DFT results

* AsSbSeTe₂ (C2, #5), at 1 gigapascals: LDA volume 27.2 Å³ per atom
* Ca2CdPBi (Cmc21), -2.25% uniaxial strain along [100]: SevenNet-l3i5 (machine-learned potential) (remark: doubtful: it relaxed to a cell whose proportions differ from the given one's by over 8%) volume 27.2 Å³ per atom
* Cu₃Rh (P6₃/mmc, #194): r2SCAN volume 12.2 Å³ per atom
* Hf₂Mn (I4/mmm, #139): PET-OMat-S (machine-learned potential) volume 17.9 Å³ per atom
* NbIrGe (P-42m): HSE06 volume 18.1 Å³ per atom; vs experiment: NbIrGe (Pnma): volume 15.52 Å³/atom (diffraction)
* CuZrP₂ (P4/nmm, #129), at 3 gigapascals: LDA volume 14.1 Å³ per atom
* TaNb₂SiGe (Pmc2₁, #26): PET-MAD-S 1.6 (machine-learned potential) volume 16.2 Å³ per atom
* ordered RuAs₁.₅P₀.₅ (Pm, #6), (001) biaxial strain, ε = -1.2%: r2SCAN volume 16.0 Å³ per atom
* PdNi₄Cu₄In₃ (P3m1, #156): r2SCAN volume 13.6 Å³ per atom
* TiAg₂Al (P4/mmm, #123): EAM (force field) (remark: doubtful: it relaxed to a cell whose proportions differ from the given one's by over 8%) volume 17.2 Å³ per atom
* BaBi₂PdO₅ (P4/mbm, #127): r2SCAN volume 15.1 Å³ per atom
* BaZrN2 (R-3m): AM05 volume 15.5 Å³ per atom